Calculations on Nb2Ir5Mn (Amm2) with BEEF-vdW yield a net magnetization of 0.32 μB/atom.
With rMS-RPBEl, we obtain for BaOsF6 (R-3m) (at 5 GPa) a maximum site-projected spin moment of 1.610 μB.
With PBEsol, we obtain for cubic SrNbO₃ (+1.6% biaxial strain in the (111) plane) a cell volume per atom of 13.2 Å^3/atom. When unstrained SrNbO3 (Pnma) is measured, the volume is 13.07 Å³/atom (diffraction).
Calculations on Rh₄PdNi (#38) with MACE-MPA-0 (machine-learned potential) yield a frequency of the lowest Γ-point optical mode (negative values denote imaginary frequencies) of 82.12 1/cm.
Calculations on an isolated sheet of TiS₂ with r²SCAN (remark: without LO-TO splitting) yield a highest phonon wavenumber at q = 0 (without LO–TO splitting) of 395 1/cm.
Calculations on Rb₂PbCd₂Se₄ (#12) (at 6 GPa) with M05 yield a calculated direct band gap of 3.467 eV and a median optical transition energy of 6.471 eV.
With HSE06, we obtain for Cd3Mg2Se3TeS (Cm) a calculated Eg of 1.74 eV.
Calculations on Sr4Zr3O10 (I4/mmm) (+2% uniaxial strain along [110], other dimensions held) with r²SCAN yield an average nearest-neighbor distance of 2.221 Å, a minimum distance from Zr to its nearest neighbors of 2.072 Å and a longest Zr bond length in the first coordination shell of 2.105 Å.
Calculations on In₅AlN₆ (#6) with vdW-DF yield a calculated Eg of 0.28 eV.
Calculations on Rb (#139) with PBEsol yield a bulk elastic modulus of 3 GPa. As measured, Rb (bcc (Rb-I), Im-3m) has a bulk modulus of 2.46 GPa (powder, 300 K, x-ray diffraction).
Calculations on L10 CoNi (started as P4/mmm) with PBEsol yield an E_form of 0.01 eV/atom.
Calculations on ZnPbHg₆Se₈ (#6) with PET-OMat-S (machine-learned potential) (remark: without LO-TO splitting) yield a highest phonon wavenumber at q = 0 (without LO–TO splitting) of 175 1/cm.
Calculations on CrTa4VB6 (P2/m) with optB88-vdW yield a DOS near EF (about ±0.4 eV) of 0.312 states/eV per atom.
With MACE-MPA-0 (machine-learned potential), we obtain for HgRu₂P (#63) (remark: doubtful: it relaxed to a cell whose proportions differ from the given one's by over 8%) a cell volume per atom of 15.6 Å^3/atom.
With r²SCAN, we obtain for TaFe₂P₂ (#164) a calculated Eg of 0.00 eV.
With r²SCAN, we obtain for Al₂SiO₅ (#58) (at 4 GPa) a longest Al bond length in the first coordination shell of 2.036 Å and a (V − V0)/V0 of -2.365 %.